Calculated properties

Experimentally, YCrO4 (I41/a) has a = 5, c = 11.259 Å (synchrotron powder XRD).
Q: What does GGA-PBE give for scheelite-type YCrO4?
A: The lattice parameter along the a axis is 5.039 Å and the cell length c is 11.33 Å.

Task: estimate the GGA-PBEsol result for a substitutional O impurity at the N site (site 6 of 6) in Ga5AlN6 [P3m1] (5.56% O doping).
Answer: lattice parameter along the a axis 3.179 Å, cell length c 15.55 Å, ⟨d⟩ from the doped site to its 4 NNs 2.018 Å and change in average atomic volume 1.174 %

Task: estimate the GGA-PBEsol result for La substituting for Sc in ScTaO4 [Pnc2] (1 in 4).
Answer: lattice parameter along the a axis 5.233 Å, lattice constant b 4.888 Å, cell length c 5.675 Å, ⟨d⟩ from the doped site to its 6 NNs 2.351 Å and change in average atomic volume 4.734 %

Task: estimate the GGA-PBEsol result for FeCo2Ni [I-4m2].
Answer: lattice parameter along the a axis 3.490 Å, cell length c 6.939 Å, ρ 9.135 g cm⁻³, mean nearest-neighbor separation 2.460 Å and separation of the closest pair of atoms 2.460 Å

Q: What does r²SCAN give for Hf substituting for Nb in NbMoN2 [Pmm2] (1 in 8)?
A: The lattice parameter along the a axis is 2.855 Å, the lattice constant b is 2.916 Å, the cell length c is 5.045 Å, the ⟨d⟩ from the doped site to its 6 NNs is 2.232 Å and the change in average atomic volume is 0.504 %.

When InP (F-43m) is measured, a = 5.869 Å (cubic) and the density is 4.79 g/cm³ (theoretical density).
Task: estimate the r²SCAN result for zinc-blende InP.
Answer: lattice parameter along the a axis 5.905 Å, ρ 4.703 g cm⁻³, mean nearest-neighbor separation 2.557 Å and average nearest-neighbor distance around In (CN = 4) 2.557 Å

Q: What does GGA-PBEsol give for ordered Al0.6Ga0.4P0.6As0.4 [Cm]?
A: The lattice parameter along the a axis is 6.788 Å, the lattice constant b is 3.919 Å and the cell length c is 16.17 Å.

Task: estimate the GGA-PBEsol result for a substitutional Zn impurity at the Al site (next to 8 Al, 1 Co and 4 Ti) in Ti2CoAl3 [P4mm] (16.7% Zn doping).
Answer: lattice parameter along the a axis 2.813 Å, cell length c 10.85 Å, ⟨d⟩ from the doped site to its 13 NNs 2.835 Å and change in average atomic volume -0.644 %

Task: estimate the GGA-PBE result for Mn substituting for Fe in PdFe [R-3m] (25% Mn).
Answer: lattice parameter along the a axis 2.749 Å, cell length c 13.00 Å, ⟨d⟩ from the doped site to its 12 NNs 2.717 Å and change in average atomic volume 1.857 %

Measurements on MoAl12 (Im-3) find a = 7.575 Å (body-centred cubic) and a density of 3.28 g/cm³ (pycnometric).
Q: What does GGA-PBE give for MoAl12 [Im-3]?
A: The lattice parameter along the a axis is 7.583 Å, the ρ is 3.196 g cm⁻³, the mean nearest-neighbor separation is 2.733 Å and the separation of the closest pair of atoms is 2.733 Å.

As measured, ZnSiP2 (I-42d) has a = 5.4, c = 10.44 Å.
Task: estimate the DFT-LDA result for chalcopyrite ZnSiP2 [I-42d].
Answer: lattice parameter along the a axis 5.305 Å and cell length c 10.38 Å

Task: estimate the GGA-PBE result for Ti3Ta3Al2C4 [P3m1].
Answer: lattice parameter along the a axis 3.098 Å and cell length c 18.77 Å

Q: What does r²SCAN+rVV10 give for a substitutional Nb impurity at the Mo site (site 2 of 2) in TiMo3S8 [P-6m2] (16.7% Nb doping)?
A: The lattice parameter along the a axis is 3.231 Å, the cell length c is 24.57 Å, the ⟨d⟩ from the doped site to its 6 NNs is 2.450 Å and the change in average atomic volume is 1.053 %.

Task: estimate the GGA-PBEsol result for Ti4Nb2C3N3 [Pm].
Answer: lattice parameter along the a axis 5.281 Å, lattice constant b 3.041 Å, cell length c 7.477 Å, ρ 6.296 g cm⁻³, mean nearest-neighbor separation 2.134 Å and conventional unit cell angle β 90.08 degrees

Q: What does r²SCAN give for Ta substituting for Zr in ZrTiN2 [P-6m2] (25% Ta)?
A: The lattice parameter along the a axis is 3.044 Å, the cell length c is 5.303 Å, the ⟨d⟩ from the doped site to its 6 NNs is 2.194 Å and the change in average atomic volume is -1.662 %.

Task: estimate the GGA-PBE result for S [P3221].
Answer: lattice parameter along the a axis 4.972 Å and cell length c 4.423 Å